Computed values

Compound & Symmetry & System & Functional & Remark & Result & observed \\
\hline
rhombohedral At2 Pb1 & R3̄m, #166 & - & LDA & - & hole conductivity effective mass (directional harmonic mean) 0.364 mₑ & - \\
trigonal B1 Sn1 Ta1 Zr1 & P3m1, #156 & at the lattice parameters of ZrTaCSn & OFR2 & - & near-Fermi-level density of states (DOS, window half-width ≈ 0.4 eV) 0.380 states/eV per atom & - \\
TiRuNi3Al3 & Amm2 & -0.8% uniaxial strain along [100] & SevenNet-l3i5 (machine-learned potential) & - & atomic volume 12.9 Å³/atom & - \\
Zr2Sn3S6Se4 & P3m1 & - & HSE06+D3(BJ) & - & calculated smallest direct gap 1.899 eV & - \\
LiLa2AuO2Se2 & P-4m2 & - & TM & - & atomic volume 18.8 Å³/atom & - \\
Rb3SbO4 & Imm2 & - & SCAN & - & hole conductivity effective mass (directional harmonic mean) 3.830 mₑ & - \\
cubic Cl6 Si1 Sr1 & Fm3̄m, #225 & - & LDA & - & calculated energy band gap 2.46 eV & - \\
rock-salt InN & Fm3̄m, #225 & - & PBEsol & - & bulk modulus B 182 GPa & bulk modulus = 170 GPa \\
La2AgSi & Fm-3m & - & r²SCAN+rVV10 & - & atomic volume 26.3 Å³/atom & - \\
monoclinic As3 Sb1 Te6 & P2₁/m, #11 & - & r2SCAN & - & ΔHf -0.01 eV atom⁻¹ & - \\
trigonal Co8 Ni1 Pt1 & P3m1, #156 & - & PBEsol & - & ΔHf 0.04 eV atom⁻¹ & - \\
monoclinic F12 Fe1 Ge2 Mn3 & C2, #5 & at the lattice parameters of Mn₃FeSn₂F₁₂ & HSE06 & - & maximum local spin moment 4.371 Bohr magnetons & - \\
C16H6N4O4 & P21 & at 6 GPa & r²SCAN+D3(BJ) & - & atomic volume 8.7 Å³/atom & C16H6N4O4 (P21) at ambient pressure: volume = 10.83 Å³/atom (100 K, diffraction) \\
orthorhombic Ca1 Cu1 In1 S3 & Cmcm, #63 & - & r2SCAN & - & calculated energy band gap 0.94 eV & - \\
trigonal O6 Ra1 Sb2 & P3̄1m, #162 & (0001) plane strained biaxially by +1.5% & PET-MAD-S 1.6 (machine-learned potential) & - & atomic volume 16.7 Å³/atom & - \\
Au2ZnGeS4 & Pmn21 & - & HSE06 & - & calculated energy band gap 1.99 eV & - \\
LuGa2Al2 & I4/mmm & +1% biaxial strain in the (001) plane & r²SCAN-L & - & near-Fermi-level density of states (DOS, window half-width ≈ 0.2 eV) 0.421 states/eV per atom; average in-plane stress (σxx + σyy)/2 (tensile > 0) 1.282 GPa & - \\
rhombohedral Bi1 In1 Se6 Zn3 & R3, #146 & - & B3PW91 & - & calculated smallest direct gap 2.777 eV & - \\
cubic Fe & Fm3̄m, #225 & ++−− spin pattern & AM05 & - & near-Fermi-level density of states (DOS, window half-width ≈ 0.4 eV) 1.379 states/eV per atom; maximum local spin moment 1.218 Bohr magnetons & Fe (fcc, Fm-3m): ordered moment = 0.7 μB (for Fe, metastable fcc phase) \\
tetragonal Mo5 Nb3 & P4/mmm, #123 & - & HSE06 & - & atomic volume 16.2 Å³/atom & - \\
MnFePdNi9 & P4mm & - & LDA & doubtful: it includes the strain energy of another functional's geometry & ΔHf -0.01 eV atom⁻¹ & - \\
monoclinic Ag1 Bi1 Zn1 & C2/m, #12 & - & r2SCAN & - & near-Fermi-level density of states (DOS, window half-width ≈ 0.2 eV) 0.246 states/eV per atom & - \\
hexagonal C2 Se1 Sn1 Ta4 & P6̄m2, #187 & - & PBEsol & - & atomic volume 14.9 Å³/atom & - \\
tetragonal Co15 Fe1 Ni4 & P4/mmm, #123 & - & vdW-DF2 & doubtful: it includes the strain energy of another functional's geometry & ΔHf 0.06 eV atom⁻¹ & - \\